CaYSe₂ (space group P4/mmm), Na at the Ca position, 1 in 8; r2SCAN+SOC; density of states within about 0.4 eV of the Fermi energy: 0.275 states/eV per atom
Ni₂B (dinickel boride) (space group I4/mcm), Ga at the B position, 1 in 8; HSEsol; density of states within about 0.4 eV of the Fermi energy: 0.371 states/eV per atom
sodium cyanide phase III; DFT-r2SCAN; theoretical largest Eg near the Fermi energy: 5.670 eV; theoretical energy separation between the highest filled and lowest empty states: 5.670 eV
CaYAgCu (space group F-43m), neutral Ag antisite on the Ca site, 32-atom cell, from the pure elements; DFT-HSE06 (remark: doubtful: it includes the strain energy of another functional's geometry); E_f: 0.37 eV
ZrNbTa₂SiGe (space group Imm2); DFT-PBEsol; V/N: 17.3 Å³ per atom
In₂Al₄P₅Sb (space group P3m1), neutral P antisite on the In site (next to 4 P), 36-atom cell; sX-LDA; theoretical largest Eg near the Fermi energy: 0.249 eV; theoretical energy separation between the highest filled and lowest empty states: 0.249 eV
Rh₂Pt₇(10-10) (space group P-31m), 12.4 Å film; DFT-HSE06; density of states within about 0.2 eV of the Fermi energy: 1.124 states/eV per atom
Sc₄SiTe₃ (space group I4/mmm), P at the Te position (site 1 of 2), 1 in 15; r2SCAN+rVV10; density of states within about 0.4 eV of the Fermi energy: 0.419 states/eV per atom
Zr2WMoC4 (space group P2/m), neutral W-on-Mo antisite, 32-atom cell; DFT-r2SCAN; average outward movement of the atoms coordinating the defect site: -0.021 Å; greatest distance moved by any host atom: 0.036 Å
Ti2MoGe2Si4, (001) film, about 13 Å thick (on the ordered crystal's own axes), with Pt for the outermost Si; DFT-PBEsol; nearest-neighbor distance averaged over all atoms: 2.563 Å; z_max − z_min of the atomic positions: 11.14 Å; nearest-neighbour separation between a substitutional atom and the host film: 2.587 Å
Rb₂CdSnTe₄(100) (space group I-42m), 4.4 Å film; DFT-r2SCAN; VBM depth below vacuum: 5.46 eV
Hg₂ZnS₃(010) (space group Cmc2₁), 3.5 Å film; DFT-HSE06; VBM depth below vacuum: 6.10 eV
Ni3V2O8 (space group Cmce), Nb substituting for V, 1 in 4; HISS; theoretical largest Eg near the Fermi energy: 4.289 eV; theoretical energy separation between the highest filled and lowest empty states: 4.289 eV; total spin moment per cell: 12 μ_B; maximum atom-resolved spin moment: 1.756 μ_B [observed: undoped Ni3V2O8 (Kagome staircase, commensurate antiferromagnetic state, Cmce): band gap 2.35 eV (single crystal, 1.6 K, optical absorption)]
NaCaYF₆ (space group P3), neutral native F interstitial, 27-atom cell, from the pure elements; SevenNet-0 (machine-learned potential); E_f: 0.55 eV
PdCu₁₉ (space group P4/mmm), Li at the Cu position (site 3 of 8), 2.63% Li; DFT-r2SCAN; density of states within about 0.4 eV of the Fermi energy: 0.294 states/eV per atom
MgCd3SeTe3 (space group Pm); DFT-PBEsol; harmonic average of the effective mass of holes over crystal directions: 0.196 m0; polycrystalline shear modulus in the Voigt-Reuss-Hill approximation: 13.83 GPa; Young's modulus (Voigt–Reuss–Hill average): 37.40 GPa; maximum zone-centre vibrational frequency of the computational cell: 269.2 cm-1; formation energy referenced to the Amm2 phases of Cd₄SeTe₃ and Mg₄SeTe₃: 1.194 meV/atom; Poisson's ratio (Hill): 0.352